At the r2SCAN+rVV10 level, a (110)-oriented surface of thallium magnesium chloride TlMgCl3 (space group #62) shows a surface energy of 0.45 J/m^2.
According to optB86b-vdW, the rubidium silver bismuth fluoride Rb2AgBiF6 (space group #225) has a formation energy of -2.35 eV/atom.
According to DFT (r2SCAN), the lanthanum bismuth oxide La3BiO6 (space group #206) has a shear modulus μ of 41 GPa and a Young's modulus of 110 GPa.
At the r2SCAN+rVV10 level, a hydrogen interstitial defect in Sc5SbTe5 (space group #12) shows a binding energy of a single interstitial H atom of -0.59 eV, a relaxation volume of one H interstitial of 5.6 Å³ and a ΔM_tot of the cell on adding one H atom of 0.00 Bohr magnetons.
At the DFT (r2SCAN) level, a (-111)-oriented surface of barium tungsten molybdenum nitride Ba8W7MoN24 (space group #1) shows a surface energy of 0.61 J/m^2.
At the hybrid DFT (HSE06) level, Mg2GaSbN4 (space group Pmn21) (remark: with spin-orbit coupling) shows a formation energy with respect to competing phases of 33 meV atom⁻¹.
According to DFT (r2SCAN), Heusler Co2MnSi (space group Fm-3m) has a volume of 10.9 Å3/atom. In the lab, it shows a volume of 11.09 Å³/atom (diffraction).
At the r2SCAN+rVV10 level, a (0001)-oriented surface of GeSb2Se4 (space group #160) (remark: from the mean of two unlike faces; a learned potential puts a cut that couldn't be used 0.08 J/m² lower) shows an EA (semi-local DFT) of 4.26 eV and an ionization potential (semilocal DFT) of 4.50 eV.
According to DFT (r2SCAN), the Ru-Rh compound Ru5Rh (space group #8) has a volume of 13.5 Å3/atom.
According to hybrid DFT (HSE06), ZrMoO5 (space group C2/c) has a magnetic moment per atom of 0.00 μB per atom.
According to hybrid DFT (HSE06), Ta4Nb7O24(PO4)F4 (space group Cmm2) has a computed SOC-corrected band gap of 3.36 eV, a ρ of 6.03 g/cm^3 and a formation energy with respect to competing phases of 130 meV atom⁻¹.
According to DFT (r2SCAN), Cs8Hg7RhH8F48 (space group #8) (remark: the magnetic order is undecided) has a largest atom-resolved magnetic moment of 0.84 Bohr magnetons, a net magnetization of 0.02 T, an abs((N_↑ − N_↓)/(N_↑ + N_↓)) at EF of 14 % and an energy change from FM to the most stable non-FM ordering of 0.0 meV per magnetic atom.
According to DFT (r2SCAN), the Mn-Ir compound MnIr4 (space group #87) has a computed E_gap of 0.00 eV.
At the DFT (r2SCAN) level, the Sr-Pt-In compound Sr2Pt4In3 (space group #64) shows a volume of 21.6 Å3/atom.
At the G₀W₀@r2SCAN (with r2SCAN's spin-orbit coupling added) level, ZnSnSbP (space group #9) shows a computed spin-orbit-corrected G0W0 minimum direct gap of 0.75 eV and a computed Eg,dir − Eg (G0W0+SOC) of 0.00 eV.
At the DFT (r2SCAN) level, TbH2Br (space group R-3m) shows an electron DOS mass of 2.65 mₑ, a m*_DOS,h of 0.66 mₑ, a smallest splitting between the lowest and next conduction bands near the conduction band minimum of 0.38 eV, a minimum directional electron effective mass of 0.72 mₑ, an electron effective mass in the heaviest direction of 1.03 mₑ and an energy of the lowest opposite-spin conduction state above the conduction band minimum of 0.00 eV.